DFT results

PET-OMAD-S (machine-learned potential) gives C2 Nb1 Si1 (P3m1, trigonal) (remark: without LO-TO splitting) a highest phonon wavenumber at q = 0 (without LO–TO splitting) of 816 cm^-1.
SevenNet-l3i5+D3(BJ) (machine-learned potential) predicts that titanium orthosilicate (P-6m2, hexagonal) (remark: without LO-TO splitting) has a highest phonon wavenumber at q = 0 (without LO–TO splitting) of 1143 cm^-1.
EAM (force field) predicts that Cu1 Ti1 (P-6m2, hexagonal) (remark: doubtful: it relaxed to a cell whose proportions differ from the given one's by over 8%; without LO-TO splitting) has a highest phonon wavenumber at q = 0 (without LO–TO splitting) of 282 cm^-1.
SevenNet-0 (machine-learned potential) gives Na1 S3 Se1 Te1 Y3 (P-6, hexagonal) (remark: without LO-TO splitting) a highest phonon wavenumber at q = 0 (without LO–TO splitting) of 306 cm^-1.
PBE gives SrPbZr2O6 (Pmm2) (remark: without LO-TO splitting) a highest phonon wavenumber at q = 0 (without LO–TO splitting) of 709 cm^-1.
PET-OMat-S (machine-learned potential) gives Ag1 Ti1 (P4/nmm, tetragonal) (remark: without LO-TO splitting) a highest phonon wavenumber at q = 0 (without LO–TO splitting) of 268 cm^-1.
PBE+D3(BJ) gives 1T-hafnium(IV) selenide (remark: without LO-TO splitting) a highest phonon wavenumber at q = 0 (without LO–TO splitting) of 219 cm^-1.
GFN1-xTB (tight binding) gives hcp copper (P6_3/mmc, hexagonal) ((11-20) plane strained biaxially by +2%) (remark: without LO-TO splitting) a highest phonon wavenumber at q = 0 (without LO–TO splitting) of 129 cm^-1.
PBE gives dolomite-type SrB2SnO6 (remark: without LO-TO splitting) a highest phonon wavenumber at q = 0 (without LO–TO splitting) of 1194 cm^-1.
SevenNet-l3i5 (machine-learned potential) gives Al1 In6 Sb7 (R3, rhombohedral) (remark: without LO-TO splitting) a highest phonon wavenumber at q = 0 (without LO–TO splitting) of 257 cm^-1.
PET-MAD-S 1.6 (machine-learned potential) predicts that Pb3GeSn2 (P3m1) (remark: without LO-TO splitting) has a highest phonon wavenumber at q = 0 (without LO–TO splitting) of 180 cm^-1.
MACE-MPA-0 (machine-learned potential) predicts that As3 Bi1 Ni4 (Pmm2, orthorhombic) (remark: without LO-TO splitting) has a highest phonon wavenumber at q = 0 (without LO–TO splitting) of 258 cm^-1.
MACE-MPA-0 (machine-learned potential) predicts that O6 Pb2 Re1 Ti1 (Fm-3m, cubic) (remark: without LO-TO splitting) has a highest phonon wavenumber at q = 0 (without LO–TO splitting) of 660 cm^-1.
SevenNet-l3i5 (machine-learned potential) predicts that As4 Cu7 Mn1 (Amm2, orthorhombic) (remark: without LO-TO splitting) has a highest phonon wavenumber at q = 0 (without LO–TO splitting) of 221 cm^-1.
PET-MAD-S 1.6 (machine-learned potential) predicts that SrIr2 (Fd-3m) (remark: without LO-TO splitting) has a highest phonon wavenumber at q = 0 (without LO–TO splitting) of 170 cm^-1.
r2SCAN predicts that WC-type niobium(III) nitride (remark: without LO-TO splitting) has a highest phonon wavenumber at q = 0 (without LO–TO splitting) of 534 cm^-1.
PET-OMat-S (machine-learned potential) predicts that Mo1 Ni1 Ru2 (P-6m2, hexagonal) (remark: without LO-TO splitting) has a highest phonon wavenumber at q = 0 (without LO–TO splitting) of 232 cm^-1.
PET-MAD-S 1.6+D3(BJ) (machine-learned potential) gives ordered Ga0.5Al0.5P (R3m, rhombohedral) (remark: without LO-TO splitting) a highest phonon wavenumber at q = 0 (without LO–TO splitting) of 443 cm^-1.
GFN1-xTB (tight binding) gives CuPt-ordered InP0.5As0.5 (R3m, rhombohedral) ((0001) plane strained biaxially by +1%) (remark: without LO-TO splitting) a highest phonon wavenumber at q = 0 (without LO–TO splitting) of 321 cm^-1.
LDA gives δ-TiH2 (Fm-3m) (remark: without LO-TO splitting) a highest phonon wavenumber at q = 0 (without LO–TO splitting) of 1338 cm^-1.
MEAM (force field) predicts that Co1 Fe1 Ni6 (P4/mmm, tetragonal) (remark: without LO-TO splitting) has a highest phonon wavenumber at q = 0 (without LO–TO splitting) of 309 cm^-1.
PET-OMat-S (machine-learned potential) predicts that Cr1 Mo1 N5 Ti3 (I4mm, tetragonal) (remark: not the ground state; without LO-TO splitting) has a highest phonon wavenumber at q = 0 (without LO–TO splitting) of 629 cm^-1.
PBE+D3(BJ) gives TiS2 (P-3m1) (+1.5% biaxial strain in the (0001) plane) (remark: without LO-TO splitting) a highest phonon wavenumber at q = 0 (without LO–TO splitting) of 369 cm^-1.
PW91 predicts that AlB2-type HfB2 (P6/mmm) (+2.4% biaxial strain in the (0001) plane, other dimensions held) (remark: without LO-TO splitting) has a highest phonon wavenumber at q = 0 (without LO–TO splitting) of 704 cm^-1.
PBE gives ScInN2 (R-3m) (+3% biaxial strain in the (11-20) plane) (remark: without LO-TO splitting) a highest phonon wavenumber at q = 0 (without LO–TO splitting) of 532 cm^-1.
PBE+D3(BJ) predicts that 2H-tungsten(IV) selenide (P6_3/mmc, hexagonal) ((0001) plane strained biaxially by -1.6%) (remark: without LO-TO splitting) has a highest phonon wavenumber at q = 0 (without LO–TO splitting) of 309 cm^-1. Measurements on unstrained WSe2 (P63/mmc) find a highest zone-centre phonon of 310 cm⁻¹ (resonant Raman scattering).
LAK gives Al4PAs3 (Pmm2) (remark: without LO-TO splitting) a highest phonon wavenumber at q = 0 (without LO–TO splitting) of 418 cm^-1.
r2SCAN gives B1 In3 N4 (P3m1, trigonal) (remark: without LO-TO splitting) a highest phonon wavenumber at q = 0 (without LO–TO splitting) of 1179 cm^-1.
rev-vdW-DF2 predicts that Al2PAs (P-4m2) (remark: without LO-TO splitting) has a highest phonon wavenumber at q = 0 (without LO–TO splitting) of 404 cm^-1.
PET-MAD-S 1.6 (machine-learned potential) predicts that Mg1 Si8 Ti11 (P4/m, tetragonal) (remark: without LO-TO splitting) has a highest phonon wavenumber at q = 0 (without LO–TO splitting) of 445 cm^-1.
PBE predicts that defect chalcopyrite cadmium selenogallate (remark: without LO-TO splitting) has a highest phonon wavenumber at q = 0 (without LO–TO splitting) of 239 cm^-1. As measured, it has a highest zone-centre phonon of 257 cm⁻¹ (single crystal, room-temperature Raman).
PBEsol predicts that Ge2 O6 Sn1 (C222, orthorhombic) (remark: without LO-TO splitting) has a highest phonon wavenumber at q = 0 (without LO–TO splitting) of 999 cm^-1.